DFT results

| Crystal | Symmetry | Case | Method | Result | experiment |
|---|---|---|---|---|---|
| alpha-titanium | P63/mmc | - | r²SCAN-L | average volume per atom 17.3 Å³ per atom | volume = 17.66 Å³/atom (diffraction) |
| In5Ga3Se7S | P3m1 | +1.6% biaxial strain in the (0001) plane | evGW@r²SCAN | calculated min. direct gap 1.374 eV | - |